Simulation summary

| compound | symmetry | case | theory | remark | result | measured |
|---|---|---|---|---|---|---|
| tilasite (CaMgAsO₄F) | - | - | mBJ | - | theoretical minimum vertical band gap 6.723 eV | - |
| Sc₆InBAl₄N₁₂ | #8 | - | HSE06 | - | theoretical minimum vertical band gap 3.170 eV | - |
| C₂H₈FN₄O₄P | #9 | -1.6% axial strain in the [001] direction | DD-r2SCANH | - | theoretical minimum vertical band gap 9.313 eV | - |
| wurtzite-stannite Cu2CdGeS4 | Pmn21 | +0.5% biaxial strain in the (010) plane | CAM-B3LYP | - | theoretical minimum vertical band gap 4.543 eV | unstrained Cu2CdGeS4 (orthorhombic wurtzite-like, Pmn21): band gap 2.05 eV (quoted from earlier experiment) |
| YScInN3 | Imm2 | +1.5% uniaxial strain along [001] | HSE06 | - | theoretical minimum vertical band gap 2.587 eV | - |
| Pb2Si3O8 | C2/m | - | r2SCAN | doubtful: it relaxed to a cell whose proportions differ from the given one's by over 8% | theoretical minimum vertical band gap 3.706 eV | - |
| γ-GaSe | R3m | at 3 GPa | HSE06+D3 | - | theoretical minimum vertical band gap 1.844 eV | GaSe (R3m) at ambient pressure: band gap 2.1 eV (Photoluminescence) |
| Al₆P₃AsSb₂ | #156 | - | r2SCAN+D4 | - | theoretical minimum vertical band gap 0.999 eV | - |
| Ba₂PH | #129 | - | GW (G0W0@HSE06) | - | theoretical minimum vertical band gap 1.651 eV | - |
| Ag₂MgSiS₄ | #31 | at the lattice parameters of Ag₂CdSiS₄ | HSE06 | - | theoretical minimum vertical band gap 2.761 eV | - |
| LiAgSiSSe₂ | #4 | - | r2SCAN+D3(BJ) | - | theoretical minimum vertical band gap 2.425 eV | - |
| C₆H₁₁NO₅ | #1 | uniaxially strained by +1.5% along [010], zero transverse strain | r2SCAN+D3(BJ) | - | theoretical minimum vertical band gap 5.502 eV | - |
| LiAlSiGeO₆ | #3 | ε_biax = -0.5% in the (010) plane | PBE0 | - | theoretical minimum vertical band gap 7.205 eV | - |
| GaAl₂P₃ | #156 | uniaxially strained by +1.6% along [0001], zero transverse strain | HSE06 | - | theoretical minimum vertical band gap 2.907 eV | - |
| Ga₂AlN₂P | #44 | biaxially strained by +1% in the (010) plane, cell otherwise fixed | B1WC | - | theoretical minimum vertical band gap 1.238 eV; median energy of optical excitations 6.894 eV | - |
| GeS | Imma | at 3 GPa | r2SCAN+D3(BJ) | - | theoretical minimum vertical band gap 0.539 eV | GeS (Pnma) at ambient pressure: smallest direct gap 1.6 eV (single crystal, room-temperature absorption) |
| ordered Cs₀.₅Na₀.₅Br | #129 | ε_biax = -0.75% in the (001) plane | TASK | - | theoretical minimum vertical band gap 7.355 eV | - |
| In₂Al₅P₃As₄ | #160 | at 4 GPa | r2SCAN | - | theoretical minimum vertical band gap 1.768 eV | - |
| α-molybdenum(IV) telluride | - | ε_biax = +0.75% in the (112̄0) plane | LDA | - | theoretical minimum vertical band gap 1.084 eV | unstrained MoTe2 (P63/mmc): smallest direct gap 1.06 eV (spectroscopic ellipsometry) |
| LuCuO₂ | #194 | - | r2SCAN | - | theoretical minimum vertical band gap 2.854 eV | - |
| Hf4SnS7Se3 | P3m1 | - | LDA | - | theoretical minimum vertical band gap 1.165 eV | - |
| ordered Zn₀.₄Hg₀.₆S₀.₂Se₀.₈ | #160 | - | HSE12s | - | theoretical minimum vertical band gap 0.586 eV | - |
| ordered RuSi₀.₅Ge₀.₅ | #4 | - | HSE06 | - | theoretical minimum vertical band gap 0.797 eV | RuSi0.5Ge0.5 (alloy, P213): band gap 0.2 eV (electrical transport) |
| BiScCl₆ | #148 | - | r2SCAN | - | theoretical minimum vertical band gap 3.497 eV | - |